| crystal | symmetry | method | volume [Å³/atom] | measured |
|---|---|---|---|---|
| BaPdLiZn | R3m | AM05 | 23.6 | - |
| rhombohedral TeO3 | R-3c, #167 | DFT-PBEsol | 11.7 | volume 11.35 Å³/atom (diffraction) |
| orthorhombic ordered RbKZnSi0.5Ge0.5 | Amm2, #38 | DFT-PBEsol | 31.7 | - |
| trigonal V2Ru | P-3m1, #164 | DFT-PBEsol | 13.0 | - |
| cubic AgS2 | Pa-3, #205 | DFT-PBEsol | 18.9 | - |
| Hf4Zr4MoW3Ir4 | P-43m | r2SCAN-L | 17.9 | - |
| orthorhombic Ag2CdPbTe4 | Fmm2, #42 | DFT-r2SCAN | 34.8 | - |
| rhombohedral Cu6SeS3Cl4 | R3, #146 | MACE-MPA-0 (machine-learned potential) | 21.7 | - |
| RhAg3Zn4 | P4/mmm | PET-MAD-S 1.6 (machine-learned potential) | 15.0 | - |
| tetragonal LaRhNiGa2 | P4/nmm, #129 | MACE-MPA-0 (machine-learned potential) | 18.4 | - |
| LaRhGe | C2/m | DFT-r2SCAN | 22.3 | - |
| orthorhombic Hf2TaMoSi2 | Pmn21, #31 | DFT-r2SCAN | 16.9 | - |
| orthorhombic HgS | Cmc21, #36 | DFT (LDA) | 24.8 | HgS (F-43m): volume 25.05 Å³/atom (diffraction) |
| Sr2Ir2Sn | C2/c | DFT-r2SCAN | 24.8 | - |
| rhombohedral ordered Zr0.75Ti0.25Te2 | R-3m, #166 | r2SCAN+D3(BJ) | 31.0 | - |
| tetragonal CaCoSb2 | P4/nmm, #129 | PET-OMat-S (machine-learned potential) | 23.8 | - |
| orthorhombic Li6Zn5Sn | Immm, #71 | SG4 | 14.9 | - |
| baddeleyite-type ScOF | - | DFT-r2SCAN | 11.5 | volume 11.46 Å³/atom (diffraction) |
| tetragonal FeSi2 | P4/mmm, #123 | PET-MAD-S 1.6 (machine-learned potential) | 12.1 | volume 12.88 Å³/atom (diffraction) |
| monoclinic Ge2SnCl7F | Cm, #8 | r2SCAN+rVV10 | 25.2 | - |
| LaYGa2 | P4/mmm | DFT-r2SCAN | 24.7 | - |
| orthorhombic YGa2ScN4 | Pmm2, #25 | DFT-r2SCAN | 13.8 | - |
| trigonal InAl2P2Sb | P3m1, #156 | SevenNet-0 (machine-learned potential) | 25.0 | - |
| orthorhombic TaW3Al12 | Immm, #71 | DFT-PBEsol | 15.1 | - |
| Mg4Se3O | Pm-3m | vdW-DF2 | 19.4 | - |
| orthorhombic HfSbTe | Immm, #71 | DFT-r2SCAN | 25.4 | - |
| Cd4ZnHgSe5Te | Cm | PET-MAD-S 1.6 (machine-learned potential) | 28.9 | - |
| Ti3MoWRh | I4/mmm | DFT-PBEsol | 15.0 | - |
| tetragonal V3Cr2 | I4/mmm, #139 | BEEF-vdW | 12.6 | - |
| Sr2CdTeO6 | C2/m | r2SCAN+D4 | 13.7 | - |
| tetragonal TaRh2Zn | I4/mmm, #139 | DFT-PBEsol | 14.3 | - |
| monoclinic Ni4Au3In2 | C2/m, #12 | DFT-PBEsol | 14.6 | - |